Calculated properties

r2SCAN+U gives FeMoSbO$_6$ [P4$_2$nm, no. 102] a maximum sphere-projected spin moment of 3.40 μB and an energy of the most stable non-altermagnetic spin configuration with respect to the most stable altermagnetic one of -10 meV per magnetic atom. r2SCAN predicts that Y3NiHg2In3 [P-62m] has a formation energy from the elements of -0.61 eV/atom. r2SCAN+rVV10 predicts that InTa$_2$Te$_4$ [Imm2, no. 44] has an unscreened intraband plasma energy of 1.85 eV, a smallest principal Drude plasma energy ħω_p of 0.57 eV, a lowest-energy plasmon of 16.90 eV, a solar absorptance of an opaque sample of 63 %, a daylight transmittance of a 10 nm film of 34 % and a hyperbolic bandwidth of 0.00 eV. r2SCAN predicts that AgRhSe$_4$ [P2/m, no. 10] has an elastic tensor component C$_{46}$ of -7.4 GPa. r2SCAN + SOC gives MgTc$_2$O$_8$ [P$\bar{3}$m1, no. 164] a r2SCAN band gap with spin-orbit coupling of 3.63 eV. r2SCAN predicts that TaV$_4$W [F$\bar{4}$3m, no. 216] has a reflectance (λ = 450 nm) of 60 %, a reflectance (λ = 550 nm) of 63 %, a reflectance (λ = 633 nm) of 62 % and a reflectance (λ = 650 nm) of 62 %. r2SCAN gives ordered Mg$_{0.5}$Zn$_{0.5}$GeO$_3$ [C2/c, no. 15] an electron density-of-states effective mass of 0.34 m_e, a 300 K effective density of conduction-band states N$_C$ of 4.9e+18 cm⁻³, an E$_{CB2}$ − E$_{CB1}$ of 2.60 eV, a m$_h$ of 3.7 m_e, a m$_{dh}$* of 8.2 m_e and a valence band effective density of states N$_v$ at room temperature of 5.9e+20 cm⁻³. r2SCAN+rVV10 predicts that SrSn$_2$Se$_4$ [Cmcm, no. 63] has an interband part of Im ε(ω) at a photon energy of 3 eV of 11 and an interband part of Im ε(ω) at a photon energy of 5 eV of 11. r2SCAN predicts that Ba$_2$CuO$_2$Cl [R$\bar{3}$m, no. 166] has an electron density-of-states effective mass of 3.1 m_e, a 300 K effective density of conduction-band states N$_C$ of 1.4e+20 cm⁻³, an E$_{CB2}$ − E$_{CB1}$ of 1.22 eV, a m$_h$ of 13 m_e, a m$_{dh}$* of 23 m_e and a valence band effective density of states N$_v$ at room temperature of 2.7e+21 cm⁻³. r2SCAN+rVV10 predicts that Sb$_3$NS$_3$ [P6$_3$/m, no. 176] has an ab-plane effective electron mass of 8.9 m_e and an electron effective mass along [001] of 0.051 m_e. r2SCAN+U predicts that Zn$_3$MnO$_4$ [Pmn2$_1$, no. 31] has a hole mass along the a-axis of 1.1 m_e, a hole eff. mass (b direction) of 2.5 m_e and a hole effective mass along c of 3.6 m_e. r2SCAN gives BaPdAuAl$_2$ [P4/nmm, no. 129] a plasma frequency of 4.29 eV, a r.m.s. Fermi speed of 5.82 ×10⁵ m/s, a ρλ of 16.3 ×10⁻¹⁶ Ω m², an ω$_p$,min of 2.93 eV, a max. plasma freq. of 4.83 eV and a ρλ product along the best axis of 12.9 ×10⁻¹⁶ Ω m². r2SCAN predicts that Sc$_3$Ge$_7$ [Cmmm, no. 65] (remark: metallic, and in good metals electrons carry most of the heat) has a carrier thermal conductivity at room temperature according to the Wiedemann–Franz law of 25 W/mK, a K/G of 1.89, a longitudinal sound velocity v$_L$ of 4.99 km s⁻¹, a shear-wave speed c$_s$ of 2.78 km s⁻¹, an average sound velocity of 3.09 km s⁻¹, a Debye temperature θ$_D$ of 351 K and a minimal lattice thermal conductivity (k$_{min}$) of 0.85 W/mK. r2SCAN gives TiVMnFe [F$\bar{4}$3m, no. 216] an electron occupation of the 3d subshell per iron atom of 6.8 and a DOS-weighted average of E − E$_F$ over occupied Fe 3d states of -2.58 eV. r2SCAN+rVV10 predicts that C$_{12}$H$_{12}$GdNaO$_{12}$ [C222$_1$, no. 20] has a gadolinium site moment of 6.87 μB. r2SCAN+rVV10 predicts that GeAs$_2$Te$_4$ [Pnma, no. 62] has a cell volume per atom of 29.2 Å³ per atom. r2SCAN + SOC gives KH$_2$PO$_4$ [P$\bar{1}$, no. 2] a VB spin splitting of 0.00 meV, a spin-splitting coefficient α$_{VB}$ of 0.00 eV Å, a spin-splitting energy ΔE (CB) of 0.00 meV and a spin-splitting parameter α of the conduction band of 0.00 eV Å. r2SCAN predicts that Rb3Fe2H9 [P63/mmc] has a distance between the nearest iron and hydrogen atoms of 1.56 Å and a distance between the nearest rubidium and hydrogen atoms of 2.94 Å. r2SCAN gives β-GaO(OH) [Pmn21] a cell volume per atom of 7.9 Å³ per atom. As measured, GaO(OH) (Pnma) has a volume of 8.21 Å³/atom (303 K, diffraction). r2SCAN gives Fr$_3$TlF$_6$ [P2$_1$/c, no. 14] a cell volume per atom of 24.8 Å³ per atom. r2SCAN + SOC predicts that BaLaAlSe4 [P21/m] has a VB spin splitting of 0.00 meV, a spin-splitting coefficient α$_{VB}$ of 0.00 eV Å, a spin-splitting energy ΔE (CB) of 0.00 meV and a spin-splitting parameter α of the conduction band of 0.00 eV Å. r2SCAN gives AgAlSnSe$_4$ [Imma, no. 74] a bandgap pressure coefficient α$_P$ of 24.7 meV/GPa, a calculated bandgap volume deformation potential α$_V$ of -1.59 eV, a calculated V(∂E$_g$^dir/∂V) of -1.57 eV and a modulus of hydrostatic compression of 64.3 GPa. r2SCAN + SOC gives RbKAuP [P21/m] a r2SCAN band gap with spin-orbit coupling of 1.03 eV. r2SCAN predicts that LiSr3SbO6 [R-3c] has a main component V$_{zz}$ of the EFG tensor at Li of -0.036 ×10²¹ V/m², an asymmetry parameter of the electric field gradient at Li of 0.00, a size of the Li NMR quadrupolar coupling C$_Q$ of 0.035 MHz, a highest NQR transition frequency for Li of 0.017 MHz, a main component V$_{zz}$ of the EFG tensor at Sr of -4.38 ×10²¹ V/m² and an asymmetry parameter of the electric field gradient at Sr of 0.69.